* tetragonal LiCuInAlTe4 (#82): PET-MAD-S 1.6+D3(BJ) (machine-learned potential) elastic stiffness c44 21.81 GPa, max. Γ phonon freq. (computed cell) 379.6 cm^-1, alloy formation enthalpy from the I-4 parent compounds Cu2InAlTe4 and Li2InAlTe4 6.523 meV atom⁻¹, νH 0.318, polycrystalline longitudinal sound velocity 3.462 km/s, polycrystalline transverse sound velocity 1.790 km/s
* tetragonal Cd4SSe2Te (#115), at 4 GPa: HSE06 calculated band gap 1.52 eV
* cubic LiMoOsGa (#216): HSE06 mean density of states in a window of roughly ±0.2 eV centred on EF 0.041 states/eV per atom, modulus of rigidity (Hill average) 93.08 GPa, VRH Young's modulus 243.8 GPa, elastic stiffness c11 289.7 GPa, elastic stiffness c12 175.3 GPa, elastic stiffness c44 129.1 GPa
* ScGa3O6 (P-6m2): PBEsol lowest zone-center optical phonon frequency (negative if imaginary) 83.94 cm^-1, average ε∞ 4.611, n_avg (long-wavelength limit, mean over directions) 2.147, optical birefringence (extraordinary minus ordinary) -0.052
* tetragonal Fr5CuO2Te (#123): r2SCAN+D3(BJ)-ATM (remark: doubtful) directionally averaged hole effective mass (harmonic mean) 2.208 m_0
* AuSn (R-3m): r2SCAN mean density of states in a window of roughly ±0.2 eV centred on EF 0.415 states/eV per atom, mean Fermi speed 13.96 10⁵ m/s, energy difference ΔE with respect to the P63/mmc phase 38.26 meV atom⁻¹
* Si3C (Imm2): PBEsol (remark: without LO-TO splitting) maximum zone-center phonon frequency (no LO-TO splitting) 657 cm^-1
* trigonal Sc3Al2GaN6 (#156): HISS calculated band gap 4.80 eV
* trigonal Ti3S4Se2 (#156): rVV10 formation energy per atom -1.33 eV per atom
* Ga2AlAs3 (C2221): PET-OMat-S (machine-learned potential) volume 23.7 Å³/atom
* cubic NiIn2 (#225): PBEsol Debye temperature from elastic wave velocities 270.9 K
* rhombohedral ScAl4AgSe8 (#160): r2SCAN volume 22.6 Å³/atom
* tetragonal Hf2ZrRuN4 (#99): HSE06 mean density of states in a window of roughly ±0.2 eV centred on EF 0.278 states/eV per atom
* Ga3PSb2 (I-4m2), at 1 GPa: r2SCAN lowest zone-center optical phonon frequency (negative if imaginary) 67.18 cm^-1, lattice thermal conductivity (κxx + κyy + κzz)/3 at 300 K 20.84 W m-1 K-1, κL (⊥ c, 300 K) 22.69 W m-1 K-1, average lattice thermal conductivity of the isotopically pure crystal at 300 K 21.36 W m-1 K-1
* monoclinic YInGaAlAs4 (#6): optPBE-vdW electron band mass 0.08 m_0
* zinc-blende ZnO, ε_[001] = -2.4%, uniaxial: PBEsol0 (remark: without LO-TO splitting) maximum zone-center phonon frequency (no LO-TO splitting) 415 cm^-1 [lab value: unstrained ZnO (P63mc): highest zone-centre phonon 551.7 cm⁻¹ (single crystal, 10 K, inelastic neutron scattering)]